Q: What does r2SCAN+rVV10 give for monoclinic CuPtTe$_4$ (No. 10)?
A: The bulk modulus is 52 GPa.

Task: estimate the r²SCAN result for BaSrMnZn2As2O2 (I4mm).
Answer: bulk modulus 70 GPa

Task: estimate the r²SCAN result for monoclinic Mg$_3$Ag$_2$Ga$_4$ (No. 12).
Answer: bulk modulus 66 GPa

Task: estimate the r²SCAN result for SrRhIrSi2 (I-4m2).
Answer: bulk modulus 103 GPa

Task: estimate the r²SCAN result for triclinic Ag$_3$InF$_8$ (No. 1).
Answer: bulk modulus 33 GPa

Task: estimate the r²SCAN result for Sr5InGe2 (I4/mcm).
Answer: bulk modulus 30 GPa

Task: estimate the r²SCAN result for CdIn2S4 (Fd-3m).
Answer: bulk modulus 74 GPa
In experiments on CdIn2S4 (Fd-3m), the bulk modulus is 78 GPa (powder, high-pressure X-ray diffraction).

Q: What does r2SCAN+rVV10 give for monoclinic C$_5$H$_4$O$_3$ (No. 14)?
A: The bulk modulus is 15 GPa.

Task: estimate the r²SCAN result for GeIrSe (P21/c).
Answer: bulk modulus 145 GPa

Task: estimate the r2SCAN+rVV10 result for C9H21Bi (Pc).
Answer: bulk modulus 9 GPa

Q: What does r²SCAN give for tetragonal LiBeP (No. 129)?
A: The bulk modulus is 64 GPa.

Task: estimate the r²SCAN result for tetragonal Y$_5$CuIn$_4$ (No. 123).
Answer: bulk modulus 64 GPa

Task: estimate the r²SCAN result for tetragonal CaPdAs (No. 109).
Answer: bulk modulus 82 GPa

Q: What does r2SCAN+rVV10 give for cubic La$_3$BiN (No. 221)?
A: The bulk modulus is 77 GPa.

Q: What does r²SCAN give for rhombohedral V$_5$Al$_2$C$_3$ (No. 166)?
A: The bulk modulus is 199 GPa.

Q: What does r²SCAN give for triclinic K$_4$Ni(N$_3$)$_6$·2H$_2$O (No. 2)?
A: The bulk modulus is 24 GPa.

Q: What does r²SCAN give for hexagonal BaAl(BO$_3$)F$_2$ (BABF) (No. 176)?
A: The bulk modulus is 79 GPa.

Q: What does r²SCAN give for SrZnAs2 (I4/mmm)?
A: The bulk modulus is 55 GPa.

Q: What does r2SCAN+rVV10 give for (NH4)2SnCl6 (Fm-3m)?
A: The bulk modulus is 17 GPa.
Experimentally, it has a bulk modulus of 13.6 GPa (single crystal, 292 K, from single-crystal elastic constants).

Q: What does r²SCAN give for rhombohedral MgCr$_2$SnSe$_6$ (No. 146)?
A: The bulk modulus is 72 GPa.

Q: What does r2SCAN+U+rVV10 give for monoclinic Co(NH$_3$)$_2$Cl$_2$ (No. 12)?
A: The bulk modulus is 27 GPa.

Task: estimate the r2SCAN+rVV10 result for rhombohedral CrSnV$_3$Te$_8$ (No. 160).
Answer: bulk modulus 44 GPa

Task: estimate the r²SCAN result for TiV2Sb (P42/mmc).
Answer: bulk modulus 112 GPa

Q: What does r²SCAN give for orthorhombic MgScGaS$_4$ (No. 74)?
A: The bulk modulus is 83 GPa.

Task: estimate the r2SCAN+U result for K2Fe(SO4)2·6H2O (P21/c).
Answer: bulk modulus 27 GPa

Task: estimate the r²SCAN result for Ca4Ag2Au (R-3m).
Answer: bulk modulus 34 GPa

Q: What does r²SCAN give for monoclinic LaCuSe$_2$ (No. 14)?
A: The bulk modulus is 63 GPa.

Task: estimate the r²SCAN result for Dion–Jacobson rubidium calcium niobate.
Answer: bulk modulus 100 GPa

Task: estimate the r²SCAN result for monoclinic Ho$_3$SbO$_3$ (No. 12).
Answer: bulk modulus 113 GPa

Task: estimate the r²SCAN result for Zr3Pd5 (P4/mmm).
Answer: bulk modulus 159 GPa

Task: estimate the r²SCAN result for BaAgAu2Sn (I-4m2).
Answer: bulk modulus 68 GPa

Task: estimate the r²SCAN result for Sc3Zr5 (Pmm2).
Answer: bulk modulus 78 GPa